Computed values

crystal	space group	case	method	remark	result	expt.
Sc5InN6	Cmmm	+0.75% biaxial strain in the (100) plane	optB88-vdW	-	average electron effective mass 0.29 m_0	-
trigonal PbSiC$_2$	P3m1	(0001) plane strained biaxially by -3%	LDA	-	E(ε) − E(0) 33.15 meV per atom; avg. in-plane stress (+ = tension) -14.08 GPa	-
Li5Cl4Br	R-3m	-	GGA-PBE	-	lowest ω$_{opt}$(Γ) (< 0 if imaginary) 53.92 1/cm	-
tetragonal sodium copper oxide (NaCuO)	I4/mmm	(001) plane strained biaxially by +1%	MACE-MPA-0 (machine-learned potential)	-	mean atomic volume 16.0 A^3/atom	unstrained NaCuO (I4/mmm): volume 15.27 Å³/atom (diffraction)
Ta2NbCrV2C4	Pm	-	LDA	-	magnetic moment per atom 0.00 μB per atom	-
tetragonal tin titanium sulfide (SnTi$_3$S$_8$)	P$\bar{4}$	-	BLYP	doubtful: it relaxed to a cell whose proportions differ from the given one's by over 8%	mean atomic volume 31.9 A^3/atom	-
monoclinic YLuSi$_2$O$_7$	C2	(001) plane strained biaxially by -0.8%	GGA-PBE	-	a-axis lattice constant 6.812 Å; b lattice parameter 8.926 Å; length of lattice vector c 4.818 Å; calculated density 5.004 g cm⁻³; nearest-neighbor distance averaged over all atoms 1.749 Å; shortest O–neighbor distance in the first coordination shell 1.638 Å	-
PbF2	Fm-3m	-	rSCAN	doubtful; without LO-TO splitting	highest optical phonon frequency at Γ 255 1/cm	highest zone-centre phonon 257 cm⁻¹ (300 K, Raman scattering)
rhombohedral ZnCdGaSc$_3$O$_8$	R3m	in the ZnCdGaAl$_3$O$_8$ lattice	r²SCAN	-	calculated band gap E$_g$ 4.20 eV	-
2H-WTe$_2$	-	(0001) plane strained biaxially by -4.5%	vdW-DF2	-	calculated band gap E$_g$ 0.76 eV	WTe2 (Pmn21): band gap 0.07 eV (nanostructure, 1 layer, micro-focus laser ARPES at 30-40 K)
B2NP	P-6m2	-	MACE-MPA-0+D3(BJ) (machine-learned potential)	-	G$_H$ 50.80 GPa; E$_{Hill}$ 133.7 GPa; elastic constant C$_{11}$ 495.4 GPa; elastic constant C$_{12}$ 309.0 GPa; elastic constant C$_{13}$ -33.28 GPa; elastic constant C$_{33}$ 97.07 GPa	-
monoclinic SnSi$_2$O$_6$	C2	-	rigid-ion Morse (force field)	-	mean atomic volume 14.8 A^3/atom	-
HfTiAs$_2$Br$_2$	-	2D form, +2% in-plane biaxial strain	PET-MAD-S 1.6+D3(BJ) (machine-learned potential)	-	E(ε) − E(0) 7.101 meV per atom; average in-plane stress σ$_{2D}$ (+ tensile, − compressive) 1.365 N/m	-
Li2SrTaNbO7	Cmcm	-	GGA-PBEsol	doubtful	hole effective mass (harmonic mean over directions) 1.537 m_0	-
rocksalt RbBr	-	under 2 GPa pressure	r²SCAN	-	a-axis lattice constant 6.682 Å; calculated density 3.682 g cm⁻³; nearest-neighbor distance averaged over all atoms 3.341 Å; shortest Br–neighbor distance in the first coordination shell 3.341 Å; largest Br–ligand distance in the first coordination shell 3.341 Å; volumetric change -10.23 %	RbBr (Fm-3m) at ambient pressure: a = 6.86 Å, density 3.351 g/cm³ (single crystal, 298 K)
HfSnSi2O8	P3	at 4 GPa	optB88-vdW	-	calculated minimum direct band gap 3.596 eV	-
hexagonal molybdenum rhenium selenide (MoReSe$_4$)	P$\bar{6}$m2	-	PBE+D3(BJ)	-	density of states within about 0.2 eV of the Fermi energy 0.562 states/eV per atom; degree of spin polarisation around E$_F$ 5.84 %; maximum local spin moment 0.185 Bohr magnetons	-
SnTeO5	Pnma	-	r²SCAN	-	formation energy from the elements -1.03 eV atom⁻¹	-
W5S6Se4	Cm	-2.4% biaxial strain in the (001) plane	GFN1-xTB (tight binding)	-	hole effective mass (harmonic mean over directions) 0.624 m_0; E(ε) − E(0) 9.188 meV per atom; avg. in-plane stress (+ = tension) -3.803 GPa	-
rhombohedral BiSbSe$_3$	R3m	R3m atomic arrangement with 50% mixed pairs	PW91	doubtful: it includes the strain energy of another functional's geometry	energy per atom referenced to the R3m-ordered phase with 33% unlike pairs -3.635 meV per atom	-
TmNi4Ge12	Im-3	-	GGA-PBE	-	formation energy from the elements -0.17 eV atom⁻¹	-
HfSSe	-	2D form	r²SCAN	-	average electron effective mass 0.42 m_0	-
orthorhombic indium aluminum phosphide (In$_2$Al$_3$P$_5$)	Imm2	(100) plane strained biaxially by -2%	GGA-PBEsol	-	E(ε) − E(0) 8.686 meV per atom; avg. in-plane stress (+ = tension) -3.147 GPa	-
orthorhombic yttrium niobium oxide (Y$_3$NbO$_7$)	Cmmm	under 20 GPa pressure	GGA-PBE	-	hole effective mass (harmonic mean over directions) 1.479 m_0	-
orthorhombic intermetallic PdAuSn$_8$	C222	(001) plane strained biaxially by +0.75%	GGA-PBEsol	-	a-axis lattice constant 6.550 Å; b lattice parameter 11.67 Å; length of lattice vector c 6.388 Å; calculated density 8.524 g cm⁻³; nearest-neighbor distance averaged over all atoms 2.801 Å; shortest Sn–neighbor distance in the first coordination shell 2.795 Å	-
rhombohedral ZnSiO$_3$	R32	-	GGA-PBEsol	-	a-axis lattice constant 4.916 Å; length of lattice vector c 12.77 Å; calculated density 5.271 g cm⁻³; nearest-neighbor distance averaged over all atoms 1.838 Å; shortest Si–neighbor distance in the first coordination shell 1.789 Å; largest Si–ligand distance in the first coordination shell 1.847 Å	ZnSiO3 (amorphous): density 3.86 g/cm³ (glass)
orthorhombic CsTiOSe	Pmm2	in the RbTiOSe lattice	GGA-PBEsol	-	magnetic moment per atom 0.25 μB per atom	-
AlB2P3	R32	-	GGA-PBE	-	mean atomic volume 17.8 A^3/atom	-
orthorhombic intermetallic Fe$_2$PtNi$_5$	Pmm2	-	EAM (force field)	without LO-TO splitting	highest optical phonon frequency at Γ 303 1/cm	-
ZrSiO4	P-3m1	-	rigid-ion Morse (force field)	-	mean atomic volume 23.9 A^3/atom	ZrSiO4 (I41/amd): volume 10.88 Å³/atom (diffraction)
monoclinic tantalum tungsten carbide (Ta$_3$WC$_4$)	C2/m	(001) biaxial strain, ε$_∥$ = +3%, ε$_⊥$ = 0	PET-OMAD-S (machine-learned potential)	-	E(ε) − E(0) 41.78 meV per atom; avg. in-plane stress (+ = tension) 19.48 GPa	-
tetragonal calcium vanadium sulfide (CaVS$_3$)	P4mm	-	GGA-PBEsol	-	formation energy from the elements -1.16 eV atom⁻¹	-